{"compound": "Al4P2AsSb", "space_group": "R3m", "system": "-1.5% biaxial strain in the (0001) plane", "method": "TASK", "calculated direct band gap [eV]": 1.954}
{"compound": "AuInLiSc", "space_group": "#216", "method": "MS2", "calculated energy gap [eV]": 0.2}
{"compound": "AuBi3Co", "space_group": "#11", "system": "-1% (001) biaxial strain", "method": "r²SCAN", "density of states within about 0.2 eV of the Fermi energy [states/eV per atom]": 0.547, "energy relative to the unstrained structure [meV atom⁻¹]": 1.390, "average in-plane normal stress (+ tensile, − compressive) [GPa]": -0.869}
{"compound": "Au2BaIn2", "space_group": "#139", "method": "GGA-PBEsol", "remark": "without LO-TO splitting", "highest Γ-point phonon frequency [cm⁻¹]": 139}
{"compound": "AgCu2Ir", "space_group": "#47", "system": "constrained to the Ru2IrAg lattice", "method": "r²SCAN", "room-temperature resistivity [μΩ-cm]": 24}
{"compound": "Bi2Cd2KNa", "space_group": "#99", "method": "GGA-PBEsol", "enthalpy of formation [eV per atom]": -0.3}
{"compound": "AlGaN2V4", "space_group": "#187", "method": "HSE", "V/N [Å3/atom]": 11}
{"compound": "NiAs-type CrTe", "space_group": "P63/mmc", "method": "MS-PBEl", "V/N [Å3/atom]": 24, "experiment": "volume = 21.31 Å³/atom (diffraction)"}
{"compound": "Ti3Rh2NiGaAl2", "space_group": "Amm2", "method": "HSE", "density of states within about 0.2 eV of the Fermi energy [states/eV per atom]": 0.100}
{"compound": "As2NiSrTi", "space_group": "#119", "method": "SCAN", "calculated energy gap [eV]": 0.0}
{"compound": "AlP", "space_group": "P42/mnm", "system": "+3% uniaxial strain along [001]", "method": "PET-OMAD-S (machine-learned potential)", "V/N [Å3/atom]": 22}
{"compound": "AlMg2Pd2", "space_group": "#71", "method": "PET-OMAD-S (machine-learned potential)", "lowest Γ-point phonon frequency excluding acoustic modes (imaginary reported as negative) [cm⁻¹]": 66.11}
{"compound": "Al2InP3", "space_group": "#119", "system": "+3% uniaxial strain parallel to [001]", "method": "r²SCAN", "V/N [Å3/atom]": 22}
{"compound": "Ti2IrPtGe2", "space_group": "P-4m2", "method": "PET-OMAD-S (machine-learned potential)", "G_Hill [GPa]": 37.37, "modulus of elasticity (Hill average) [GPa]": 103.6, "frequency of the highest optical mode at Γ in the computed cell [cm⁻¹]": 273.1, "mixing energy relative to TiPtGe and TiIrGe in the F-43m structure [meV atom⁻¹]": -17.52, "ν_VRH": 0.386, "speed of sound (longitudinal, polycrystalline) [km s⁻¹]": 4.462}
{"compound": "BaMgO2", "space_group": "#129", "method": "r²SCAN-L", "remark": "doubtful", "harmonic average of the effective mass of holes over crystal directions [mₑ]": 1.588}
{"compound": "In2Ga3As4Bi", "space_group": "I-4m2", "method": "GGA-PBEsol", "bulk modulus B0 [GPa]": 56}
{"compound": "Au2CdScSi2", "space_group": "#187", "method": "HSE", "enthalpy of formation [eV per atom]": -0.4}
{"compound": "Mg2CdZn2Se5", "space_group": "R3m", "system": "+1.5% biaxial strain in the (0001) plane", "method": "GGA-PBEsol", "energy relative to the unstrained structure [meV atom⁻¹]": 3.305, "average in-plane normal stress (+ tensile, − compressive) [GPa]": 1.395}
{"compound": "TiCuAl4", "space_group": "I4/mmm", "method": "WC", "V/N [Å3/atom]": 18}
{"compound": "CsI2RbS6", "space_group": "#6", "method": "GGA-PBEsol", "enthalpy of formation [eV per atom]": -0.1}
{"compound": "CrB-type ScSi", "space_group": "Cmcm", "method": "GGA-PBEsol", "remark": "without LO-TO splitting", "highest Γ-point phonon frequency [cm⁻¹]": 398}
{"compound": "CoFe3Pt2", "space_group": "#123", "method": "GGA-PBEsol", "elastic tensor component C13 [GPa]": 191.9, "elastic tensor component C33 [GPa]": 308.5, "elastic tensor component C44 [GPa]": 123.0, "maximum site-projected spin moment [μB]": 2.943, "ν_VRH": 0.313, "speed of sound (longitudinal, polycrystalline) [km s⁻¹]": 5.092}
{"compound": "Cu4MgSc", "space_group": "#216", "system": "+2% uniaxial strain parallel to [111]", "method": "HSE", "calculated energy gap [eV]": 0.0}
{"compound": "Ge4SiSn3", "space_group": "#38", "system": "-0.5% (100) biaxial strain", "method": "GFN1-xTB (tight binding)", "V/N [Å3/atom]": 26}